Calculated properties

Measurements on GaAs (F-43m) find a volume of 22.59 Å³/atom (diffraction). GFN1-xTB (tight binding) gives wurtzite GaAs (space group P6_3mc, #186) a volume of 24.1 A^3/atom.
r2SCAN predicts that TlBiS2 (space group R-3m, #166) (external pressure of 2 GPa) has a softest optical mode frequency at q = 0 (negative if unstable) of 44.40 cm-1.
PBEsol gives gamma TiAl (remark: without LO-TO splitting) a highest optical phonon frequency at Γ of 323 cm-1.
PBEsol gives Ge2Sn (space group P4/nmm, #129) (lattice parameters set to Ni2Sn values) a near-Fermi-level density of states (DOS, window half-width ≈ 0.2 eV) of 0.382 states/eV per atom, a ħω_p (directional average) of 11.69 eV, an intraband plasma energy for polarisation parallel to the basal plane of 12.25 eV, a c-axis Drude plasma frequency of 10.49 eV, a ρ_0λ averaged over transport directions of 5.465 10⁻¹⁶ Ω m² and an in-plane ρ_0 × λ (⊥ c) of 5.087 10⁻¹⁶ Ω m².